Computed values

compound; space group; case; functional; calculated bandgap [eV]; experiment
rhombohedral InScB2S6; R-3, rhombohedral; -; HSE; 2.2; -
orthorhombic GeSiO4; Cmmm, orthorhombic; -; HSE; 4.7; -
tetragonal SnCdO2; P4mm, tetragonal; with the lattice vectors of SnMgO2; r²SCAN; 0.7; -
SnSi11; C222; +1.6% biaxial strain in the (001) plane, other dimensions held; GGA-PBEsol; 0.0; -
tetragonal SrFe2P2; I4/mmm, tetragonal; -; rSCAN; 0.0; band gap = 0 eV (a metal, no gap)
gallium phosphide; -; with the lattice vectors of InP; HSE; 0.4; unstrained GaP (phase not stated): band gap = 2.24 eV (indirect, approximate)
B5NP2As2; R3m; -; optB88-vdW; 0.0; -
TaWC2; P3m1; -3.6% uniaxial strain along [1-100]; GGA-PBEsol; 0.0; -
rhombohedral PbCdS2; R-3m, rhombohedral; -; r²SCAN0; 2.3; -
BiScTe3; -; two-dimensional (2D) nanosheet; HSE03; 1.7; -
tetragonal Cd2Zn; I4/mmm, tetragonal; -; r²SCAN; 0.0; -
alpha-molybdenum trioxide; -; +5.4% [010]/[100] shear strain; r²SCAN+rVV10; 2.1; unstrained MoO3 (α, orthorhombic, Pnma): optical gap = 3.1 eV (powder, 298 K, approximate, UV-Vis diffuse reflectance)
TaNb3N4; Pmm2; -; GGA-PBEsol; 0.4; -
rhombohedral Pd4GeSi3; R3, rhombohedral; -; LAK; 0.0; -
tetragonal Cd3BN3; P4/mmm, tetragonal; uniaxially strained by +2% along [100], zero transverse strain; WC; 0.0; -
delafossite CuRhO2; R-3m; +1.6% uniaxial strain along [1-100]; GW (G₀W₀@PBE); 1.4; CuRhO2 (R-3m): optical gap = 1.9 eV (roughly, at an unstated temperature, by diffuse reflectance, on a powder)